{"formula": "ZrTiO4", "sg": "I41md", "xc": "HSE06", "calculated band gap [eV]": 3.91, "experimental value": "ZrTiO4 (alloy, Pbcn): band gap 3.65 eV (diffuse reflectance at room temperature)"}
{"formula": "In1 O1 Sr3", "sg": "C2/m", "xc": "r²SCAN+rVV10", "calculated band gap [eV]": 0.00}
{"formula": "F6 Hg1 Na2", "sg": "Pnnm", "xc": "HSE06", "calculated band gap [eV]": 2.60}
{"formula": "Sr3Sc2O6", "sg": "I4/mmm", "xc": "GW (G₀W₀@r²SCAN)", "calculated band gap [eV]": 4.67}
{"formula": "Ag1 Cd2 In1 Se4", "sg": "I-42m", "xc": "HSE06", "calculated band gap [eV]": 1.19}
{"formula": "Ba1 La1 Rh1 Sr2", "sg": "P4/mmm", "xc": "r²SCAN", "calculated band gap [eV]": 0.00}
{"formula": "Cr1 O6 Tl1 W1", "sg": "P312", "xc": "r²SCAN+U", "calculated band gap [eV]": 1.14}
{"formula": "Nb1 Ni5 O24 P6", "sg": "R3", "xc": "HSE06", "calculated band gap [eV]": 1.05}
{"formula": "Ba2Zr2O5", "sg": "P4/mmm", "xc": "HSE06", "calculated band gap [eV]": 0.00}
{"formula": "K1 La1 S4 Si1", "sg": "P21", "xc": "HSE06", "calculated band gap [eV]": 3.62}
{"formula": "CH4EuNaO7P2", "sg": "P21/c", "xc": "HSE06", "calculated band gap [eV]": 3.20}
{"formula": "Co3 Si1 Zr3", "sg": "C2/m", "xc": "r²SCAN", "calculated band gap [eV]": 0.00}
{"formula": "Cs2 Ga1 Li3 Se4", "sg": "Ibam", "xc": "r²SCAN+rVV10", "calculated band gap [eV]": 3.23}
{"formula": "Ni2V4O9", "sg": "Cc", "xc": "HSE06", "calculated band gap [eV]": 1.61}
{"formula": "Cl8 Mg1 Mn2 Pb1", "sg": "P2/m", "xc": "HSE06", "calculated band gap [eV]": 4.70}
{"formula": "Ca3 Se2 Te1", "sg": "P-3m1", "xc": "HSE06", "calculated band gap [eV]": 2.29}
{"formula": "CoMnAsO6", "sg": "C2/c", "xc": "HSE06", "calculated band gap [eV]": 2.16}
{"formula": "Tl2PbBeCl6", "sg": "R3", "xc": "HSE06", "calculated band gap [eV]": 4.75}
{"formula": "C16H12Cl2N2S3", "sg": "C2/c", "xc": "r²SCAN+rVV10", "calculated band gap [eV]": 2.98}
{"formula": "Ba1 Be2 H8 K2", "sg": "R-3m", "xc": "HSE06", "calculated band gap [eV]": 5.13}
{"formula": "Co2 Sb2 Ta1 Y1", "sg": "Pmn21", "xc": "HSE06", "calculated band gap [eV]": 1.37}
{"formula": "Hf1 Mn1 O6 Y2", "sg": "P21/c", "xc": "HSE06", "calculated band gap [eV]": 4.63}
{"formula": "Zn2P2O7", "sg": "P-1", "xc": "HSE06", "calculated band gap [eV]": 6.03}
{"formula": "C12H16F6N2O4V2", "sg": "P-1", "xc": "r²SCAN+rVV10", "calculated band gap [eV]": 0.88}